First-principles data

NiFe (Cmmm, No. 65) by r²SCAN → lowest optical-branch frequency at the BZ center (negative for an imaginary mode) 154.7 cm^-1
TiMo₅IrAg (Pmm2, No. 25) by PET-MAD-S 1.6 (machine-learned potential) (remark: without LO-TO splitting) → highest phonon wavenumber at q = 0 (without LO–TO splitting) 294 cm^-1
SnGe3Se4 (P3m1) by r²SCAN+rVV10 (remark: doubtful: it relaxed to a cell whose proportions differ from the given one's by over 8%) → formation enthalpy -0.21 eV per atom
AgCuTlInSe₄ (I4̄, No. 82) by PET-OMat-S (machine-learned potential) → bulk modulus B0 46 GPa
Ga2CS (I-42d) by PET-OMat-S+D3(BJ) (machine-learned potential) → V/N 15.8 Å^3/atom
CN (Pnnm, No. 58), +1% biaxial strain in the (010) plane by TASK → theoretical Eg^dir 4.800 eV
Si₇C (P4̄m2, No. 115), +1% biaxial strain in the (001) plane by r²SCAN → lattice strain perpendicular to the (001) planes -0.708 %
Mo₂S₃Se (Pm, No. 6) by rVV10 → V/N 19.2 Å^3/atom
La₄S₂TeSeH₄ (C2/m, No. 12) by PBEsol → conduction-band effective mass 0.36 mₑ
ZrOHI (R3̄m, No. 166) by r²SCAN+D3(BJ) → density ρ 6.139 g/cc, average distance from each atom to its closest neighbor 2.321 Å, lattice parameter along the a axis 3.642 Å, unit cell dimension c 33.22 Å, average Zr-site bond length (7 nearest neighbors) 2.169 Å
CuMo₅ (Cmmm, No. 65) by PET-OMat-S (machine-learned potential) (remark: without LO-TO splitting) → highest phonon wavenumber at q = 0 (without LO–TO splitting) 235 cm^-1
Zr₄PdAg (Cmmm, No. 65) by SevenNet-l3i5 (machine-learned potential) → bulk modulus B0 101 GPa
Hf₂Ti₂Al₃ (P6/mmm, No. 191) by HSE06 → lowest optical-branch frequency at the BZ center (negative for an imaginary mode) 116.4 cm^-1
AgNi₂AlO₄ (I4̄2m, No. 121) by PBEsol → largest local spin magnetic moment μ_spin 1.486 Bohr magnetons
Mg₂CdI₆ (C2/m, No. 12) by rVV10 → V/N 35.5 Å^3/atom
Ta₄W₅ (P3̄m1, No. 164) by EAM (force field) → V/N 16.7 Å^3/atom
Mg3VO4 (P2/c), -3.6% biaxial strain in the (100) plane by r²SCAN (remark: doubtful: two programs disagree under PBEsol) → elastic strain energy 30.76 meV atom⁻¹
PdInBi (P6₃mc, No. 186) by PET-OMat-S (machine-learned potential) → elastic constant C44 17.77 GPa, VRH Poisson's ratio 0.366, polycrystalline longitudinal elastic wave velocity vl 2.885 km/s, transverse elastic wave velocity in the polycrystal 1.327 km/s, Debye temperature from elastic wave velocities 151.7 K
beta-W, -1.5% biaxial strain in the (001) plane by r²SCAN (remark: without LO-TO splitting) → highest phonon wavenumber at q = 0 (without LO–TO splitting) 268 cm^-1
Mg₃SSe₂ (Immm, No. 71), +1% biaxial strain in the (001) plane by r²SCAN+rVV10 → elastic strain energy 1.836 meV atom⁻¹, ⟨σ∥⟩ (tension positive) 1.555 GPa
HfPdIn (P6₃/mmc, No. 194) by HISS → theoretical energy gap 0.00 eV
pyrite-type PtSb₂, -2.25% biaxial strain in the (001) plane by mBEEF → V/N 21.4 Å^3/atom [expt.: unstrained PtSb2 (Pa-3): volume 22.28 Å³/atom (diffraction)]
HfS3 (P21/m) by HSE06+D3 → lowest optical-branch frequency at the BZ center (negative for an imaginary mode) 70.28 cm^-1
La₄Sc₄SeS (C2/m, No. 12) by r²SCAN+rVV10 → formation enthalpy -0.64 eV per atom